Computed values

- rhombohedral Na₂LiAlF₆ [R3]: r2SCAN+rVV10 (remark: without LO-TO splitting) ω_max(Γ) 599 cm⁻¹
- Sr5Ca4C9S3 [P21]: r²SCAN (remark: without LO-TO splitting) ω_max(Γ) 1716 cm⁻¹
- CaC2-type barium dioxide: HSE06 (remark: without LO-TO splitting) ω_max(Γ) 960 cm⁻¹ [measured: highest zone-centre phonon 843 cm⁻¹ (powder, Raman)]
- tetragonal CsLi₂BN₂ [I4/mmm]: PBEsol (remark: without LO-TO splitting) ω_max(Γ) 1636 cm⁻¹
- trigonal Sc₂CF₂ [P-3m1]: r²SCAN (remark: without LO-TO splitting) ω_max(Γ) 666 cm⁻¹
- monoclinic K₃NaAu₂As₂ [P2₁/m]: r2SCAN+rVV10 (remark: without LO-TO splitting) ω_max(Γ) 227 cm⁻¹
- orthorhombic palladium phosphide sulfide [Pbcn]: r²SCAN (remark: without LO-TO splitting) ω_max(Γ) 479 cm⁻¹
- monoclinic CsCl₂F₇ [C2/m]: HSE06 (remark: without LO-TO splitting) ω_max(Γ) 692 cm⁻¹
- orthorhombic OsSeS [Pmn2₁]: r²SCAN (remark: without LO-TO splitting) ω_max(Γ) 431 cm⁻¹
- wolframite-type ScNbO4 [P2/c]: r2SCAN+rVV10 (remark: without LO-TO splitting) ω_max(Γ) 826 cm⁻¹
- KLiSiF6 [P312]: r²SCAN (remark: without LO-TO splitting) ω_max(Γ) 749 cm⁻¹
- trigonal CsZn₂Cl₅ [P31m]: r2SCAN+rVV10 (remark: without LO-TO splitting) ω_max(Γ) 349 cm⁻¹
- KPaO3 [Pm-3m]: r2SCAN+rVV10 (remark: without LO-TO splitting) ω_max(Γ) 455 cm⁻¹
- orthorhombic LiBaBr₃ [Cmcm]: r²SCAN (remark: without LO-TO splitting) ω_max(Γ) 309 cm⁻¹
- orthorhombic KNa₂GaO₃ [Pnma]: r²SCAN (remark: without LO-TO splitting) ω_max(Γ) 750 cm⁻¹
- orthorhombic Tl₂AgCuS₂ [Pccm]: r²SCAN (remark: without LO-TO splitting) ω_max(Γ) 244 cm⁻¹
- monoclinic Na₃Mg₂TaO₆ [C2/m]: r²SCAN (remark: without LO-TO splitting) ω_max(Γ) 711 cm⁻¹
- triclinic LaB₂O₄Cl [P-1]: r²SCAN (remark: without LO-TO splitting) ω_max(Γ) 1462 cm⁻¹
- orthorhombic CdThSe₃ [Cmcm]: r²SCAN (remark: without LO-TO splitting) ω_max(Γ) 228 cm⁻¹
- orthorhombic Na₇(HPO₄)₂(PO₄) [Pmn2₁]: r²SCAN (remark: without LO-TO splitting) ω_max(Γ) 3257 cm⁻¹
- hexagonal dilithium peroxide [P6₃/mmc]: r²SCAN (remark: without LO-TO splitting) ω_max(Γ) 835 cm⁻¹ [measured: highest zone-centre phonon 788 cm⁻¹ (powder, Raman)]
- triclinic Co₃RhP₈ [P1]: r²SCAN (remark: without LO-TO splitting) ω_max(Γ) 491 cm⁻¹
- orthorhombic CaHfO3 [Pnma]: r²SCAN (remark: without LO-TO splitting) ω_max(Γ) 794 cm⁻¹
- rhombohedral Rb₂KTlCl₄ [R3m]: r2SCAN+rVV10 (remark: without LO-TO splitting) ω_max(Γ) 153 cm⁻¹
- triclinic AlSi₂O₄(PO₄) [P1]: r²SCAN (remark: without LO-TO splitting) ω_max(Γ) 1221 cm⁻¹
- cubic perovskite caesium calcium fluoride: r²SCAN (remark: without LO-TO splitting) ω_max(Γ) 370 cm⁻¹
- Hf2TiS6 [P-31m]: r2SCAN+rVV10 (remark: without LO-TO splitting) ω_max(Γ) 343 cm⁻¹
- tetragonal KWO₂N [P4mm]: r²SCAN (remark: without LO-TO splitting) ω_max(Γ) 1049 cm⁻¹
- cubic caesium sodium bismuth chloride [Fm-3m]: r2SCAN+rVV10 (remark: without LO-TO splitting) ω_max(Γ) 287 cm⁻¹ [measured: Cs2NaBiCl6 (Fm-3m): highest zone-centre phonon 286 cm⁻¹ (film, Raman)]
- triclinic Pb₅Bi₂O₄F₈ [P-1]: r2SCAN+rVV10 (remark: without LO-TO splitting) ω_max(Γ) 588 cm⁻¹
- alpha-bismuth tetratitanate: r²SCAN (remark: without LO-TO splitting) ω_max(Γ) 890 cm⁻¹
- BaCN2 [R-3m]: HSE06 (remark: without LO-TO splitting) ω_max(Γ) 2026 cm⁻¹ [measured: BaCN2 (tetragonal, I4/mcm): highest zone-centre phonon 1960 cm⁻¹ (powder, FT-IR)]